Simulation summary

Task: estimate the DFT-r2SCAN result for Mg2ScO2(BO3) in P2/m, #10.
Answer: ρ 3.39 g cm⁻³ and crystal binding energy relative to isolated atoms 6.24 eV per atom

Q: What does DFT-HSE06 give for U3N4S in R-3m?
A: The formation enthalpy is -1.84 eV per atom.

Q: What does DFT-r2SCAN give for YSF in P63mc?
A: The net magnetization is 0.00 μ_B/atom.

Task: estimate the DFT-PBE result for Cs4CdBiP in R3m, #160.
Answer: ρ 3.93 g cm⁻³, energy relative to competing phases -25 meV atom⁻¹ and crystal binding energy relative to isolated atoms 1.74 eV per atom

Task: estimate the DFT-r2SCAN result for Zr4AlAs in P4/mcc, #124.
Answer: mean atomic volume 20.3 Å³/atom

Q: What does DFT-r2SCAN give for TiCuGa in P63/mmc, #194?
A: The bulk modulus K is 136 GPa.

Q: What does r²SCAN+rVV10 give for BaHgGa in P63/mmc, #194?
A: The mean atomic volume is 30.0 Å³/atom.

Task: estimate the r²SCAN+rVV10 result for LiGaI3 in P-31m, #162.
Answer: ρ 4.41 g cm⁻³, energy relative to competing phases 28 meV atom⁻¹ and crystal binding energy relative to isolated atoms 2.65 eV per atom

Q: What does DFT-r2SCAN give for CuFeSe2 in R3m?
A: The formation enthalpy is -0.30 eV per atom.

Task: estimate the DFT-r2SCAN result for LiAuF4 in P-42c, #112.
Answer: formation enthalpy -1.81 eV per atom

Q: What does DFT-PBE give for NaBiSe2 in Fd-3m, #227?
A: The calculated minimum direct band gap is 1.54 eV.

Task: estimate the DFT-r2SCAN result for Au2ICl3 in Cc, #9.
Answer: net magnetization 0.00 μ_B/atom

Measurements on As2O3 (phase not stated) find a density of 3860 kg/m³ (293 K) and a cohesive energy of 4.16 eV per atom (heats of formation).
Q: What does r²SCAN+rVV10 give for As2O3 in Cc, #9?
A: The ρ is 4.14 g cm⁻³, the energy relative to competing phases is 8 meV atom⁻¹ and the crystal binding energy relative to isolated atoms is 4.22 eV per atom.

Q: What does HSE06+D3 give for Ag(IO3)2 in P21/c, #14?
A: The mean atomic volume is 17.6 Å³/atom.

Q: What does r²SCAN+U+rVV10 give for CrSbO4 in Cmmm?
A: The maximum local moment m_max is 2.44 μB, the μ_0M is 0.00 T and the E(lowest non-FM order) − E(FM) is -3 meV per magnetic atom.

Task: estimate the DFT-r2SCAN result for Mn3Cr2O8 in P1, #1.
Answer: formation enthalpy -2.16 eV per atom

Q: What does DFT-PBE give for WNiSi in Cmcm, #63?
A: The calculated E_gap is 0.00 eV.

Task: estimate the DFT-PBE result for La2MnTiO6 in P21/c.
Answer: maximum local moment m_max 3.98 μB, μ_0M 0.00 T and E(lowest non-FM order) − E(FM) -15 meV per magnetic atom

Task: estimate the r²SCAN+U result for RbFeCl4 in Cmcm, #63.
Answer: ρ 2.79 g cm⁻³

Q: What does r²SCAN+rVV10 give for Tl2Be3S4 in C222?
A: The ρ is 5.51 g cm⁻³, the energy relative to competing phases is 94 meV atom⁻¹ and the crystal binding energy relative to isolated atoms is 4.06 eV per atom.

Task: estimate the DFT-r2SCAN result for CaVH4 in P4/mmm, #123 (no spin).
Answer: formation enthalpy -0.31 eV per atom

Q: What does DFT-PBE give for Mg8Pd in I4/mmm, #139?
A: The ρ is 2.65 g cm⁻³, the crystal binding energy relative to isolated atoms is 1.89 eV per atom and the electronic density of states at the Fermi level N(E_F) is 0.35 per eV per atom.

Task: estimate the DFT-HSE06 result for Sr2PuRuO6 in I4/m, #87.
Answer: calculated E_gap 1.51 eV

Experiment gives Ag2S (P21/c) a volume of 17.97 Å³/atom (diffraction).
Q: What does r²SCANh give for Ag2S in P212121, #19?
A: The mean atomic volume is 18.4 Å³/atom.

Q: What does DFT-PBE give for DyMg8 in I4/mmm?
A: The mean atomic volume is 23.9 Å³/atom.

Q: What does DFT-r2SCAN give for Rb2KOsO4 in I4/mmm, #139?
A: The net magnetization is 0.00 μ_B/atom.

Q: What does r²SCAN0 give for LiYF4 in I41/a?
A: The net magnetization is 0.00 μ_B/atom.

Q: What does DFT-r2SCAN give for CaOs4Al8 in I4/mmm, #139?
A: The ρ is 8.22 g cm⁻³, the energy relative to competing phases is 166 meV atom⁻¹, the crystal binding energy relative to isolated atoms is 5.29 eV per atom and the electronic density of states at the Fermi level N(E_F) is 0.51 per eV per atom.

Experiment gives Cs2Pd3S4 (C2/m) a density of 4.93 g/cm³ (pycnometry).
Task: estimate the DFT-r2SCAN result for Cs2Pd3S4 in Fmmm, #69.
Answer: ρ 4.87 g cm⁻³, energy relative to competing phases -103 meV atom⁻¹ and crystal binding energy relative to isolated atoms 3.73 eV per atom

When MnF2 (P42/mnm) is measured, the formation enthalpy is -189 kcal/mol (single crystal, 298 K).
Q: What does r²SCANh give for MnF2 in P-31m?
A: The formation enthalpy is -3.00 eV per atom.

In experiments on Tl3TaS4 (I-43m), the volume is 28.20 Å³/atom (diffraction).
Q: What does HSEsol give for Tl3TaS4 in P-43m, #215?
A: The mean atomic volume is 54.7 Å³/atom.

As measured, TiO2 (phase not stated) has a formation enthalpy of -944.7 kJ/mol (298 K).
Q: What does DFT-HSE06 give for TiO2(H)?
A: The formation enthalpy is -3.15 eV per atom.